Computed values

Task: estimate the SCAN result for Rb2Cu2Cl3Br3 [Cm] (on the lattice of Cs2Cu2Cl3Br3).
Answer: maximum site-projected spin moment 0.575 μ_B

Q: What does GGA-PBE give for LiZr₂NiIn [Cmmm, orthorhombic]?
A: The a is 10.13 Å, the unit-cell edge length b is 10.43 Å, the length of lattice vector c is 3.504 Å, the calculated density is 6.512 g cm⁻³, the mean nearest-neighbour distance is 2.639 Å and the distance from zirconium to the closest atom in its first coordination shell is 2.553 Å.

Q: What does PET-OMAD-S (machine-learned potential) give for Cd₆MgSeTe₆ [Cm, monoclinic]?
A: The heat of formation is -0.5 eV/atom.

Q: What does PBE0@PBE give for SnC₃ [P4̄m2, tetragonal] (+0.8% uniaxial strain along [001])?
A: The calculated E_gap is 1.6 eV.

Task: estimate the LDA result for Pb₂SSe [P4/mmm, tetragonal].
Answer: calculated density 8.268 g cm⁻³, mean nearest-neighbour distance 2.977 Å, a 4.210 Å, length of lattice vector c 5.955 Å and average distance from the Pb site to its 6 nearest neighbors 2.977 Å

Q: What does SevenNet-0 (machine-learned potential) give for chromous chloride [Pnn2, orthorhombic]?
A: The volume per atom is 25 Å3/atom.
When CrCl2 (Pnnm) is measured, the volume is 23.00 Å³/atom (diffraction).

Task: estimate the GGA-PBEsol result for CoPtPdNi [Pm, monoclinic] (+0.5% biaxial strain in the (001) plane).
Answer: volume per atom 13 Å3/atom

Task: estimate the PET-OMAD-S (machine-learned potential) result for Zr₂CN [R3̄m, rhombohedral].
Answer: volume per atom 12 Å3/atom